First-principles data

r2SCAN predicts that ordered Mg0.5Zn0.5La in P4/mmm (remark: without LO-TO splitting) has a maximum zone-center phonon frequency (no LO-TO splitting) of 190 cm⁻¹. PBEsol predicts that FeMg2 in Cmcm (remark: without LO-TO splitting) has a maximum zone-center phonon frequency (no LO-TO splitting) of 321 cm⁻¹. WC gives K4CdBi2 in R-3m (remark: without LO-TO splitting) a maximum zone-center phonon frequency (no LO-TO splitting) of 198 cm⁻¹. PBEsol gives RbLiS in P4/nmm (remark: without LO-TO splitting) a maximum zone-center phonon frequency (no LO-TO splitting) of 392 cm⁻¹. PBEsol predicts that TiWCN in I41md (remark: without LO-TO splitting) has a maximum zone-center phonon frequency (no LO-TO splitting) of 687 cm⁻¹. PET-OMat-S (machine-learned potential) predicts that In2SSe2 in Imm2 (remark: without LO-TO splitting) has a maximum zone-center phonon frequency (no LO-TO splitting) of 326 cm⁻¹. r2SCAN predicts that beta-MoB in Cmcm (remark: without LO-TO splitting) has a maximum zone-center phonon frequency (no LO-TO splitting) of 696 cm⁻¹. PBEsol predicts that YInSe2 in R3m (remark: without LO-TO splitting) has a maximum zone-center phonon frequency (no LO-TO splitting) of 197 cm⁻¹. r2SCAN gives β-Ga2O3 in C2/m ((001) in-plane biaxial strain of -1.5%) (remark: without LO-TO splitting) a maximum zone-center phonon frequency (no LO-TO splitting) of 769 cm⁻¹. In the lab, unstrained Ga2O3 (monoclinic beta, C2/m) shows a highest zone-centre phonon of 766.7 cm⁻¹ (single crystal, 300 K, Raman scattering). PET-OMAD-S (machine-learned potential) gives ZnY2ScN in P4/mmm (remark: without LO-TO splitting) a maximum zone-center phonon frequency (no LO-TO splitting) of 459 cm⁻¹. PBEsol gives MgSc2Se4 in I-42m (lattice parameters set to MgAl2Se4 values) (remark: without LO-TO splitting) a maximum zone-center phonon frequency (no LO-TO splitting) of 342 cm⁻¹. PBEsol gives CsGeO6I in P312 (remark: without LO-TO splitting) a maximum zone-center phonon frequency (no LO-TO splitting) of 681 cm⁻¹.